Simulation summary

PBEsol predicts that the ZnTe(10-10) surface (space group #186) (3.7 Å film) has a calculated smallest direct gap of 1.960 eV. Experiment gives bulk ZnTe (cubic, F-43m) a band gap of 2.2 eV (298 K).
r2SCAN+D4 gives the LaSbO4(001) surface (space group #15) (8.2 Å film) a calculated smallest direct gap of 2.655 eV.
TM gives a nanosheet of ZnPS3 (space group #2) (2 layers) a calculated smallest direct gap of 3.245 eV.
HSE06 predicts that the (010) surface of Ca2MgWO6 (space group P21/c) (11.1 Å film) has a calculated smallest direct gap of 3.777 eV.
vdW-DF-C09 gives Mg2TaN3 (space group C2/c) a calculated smallest direct gap of 2.384 eV.
HSE06 predicts that the (10-10) surface of LiF2H (space group R-3m) (5.2 Å film) has a calculated smallest direct gap of 8.323 eV.
r2SCAN+D4+SOC predicts that the LiSrP(11-20) surface (space group #187) (10.6 Å film) has a calculated smallest direct gap of 0.729 eV.
HSE06 gives the CuSn2GaO4(100) surface (space group #12) (16.9 Å film) a calculated smallest direct gap of 2.407 eV.
HSE06 predicts that the (11-20) surface of LiAuC2 (space group P-6m2) (9.4 Å film) has a calculated smallest direct gap of 2.267 eV.
LDA gives the Ga3NPSb(010) surface (space group #8) (3.7 Å film) a calculated smallest direct gap of 1.977 eV.
mTASK predicts that MgMn2O8 (space group P-3m1) has a calculated smallest direct gap of 2.328 eV.
BLYP+D3 predicts that the AgCuS(100) surface (space group #62) (7.9 Å film) has a calculated smallest direct gap of 0.267 eV. In experiments on bulk AgCuS (room-temperature orthorhombic (beta), Cmc21), the band gap is 0.9 eV (optical diffuse reflectance).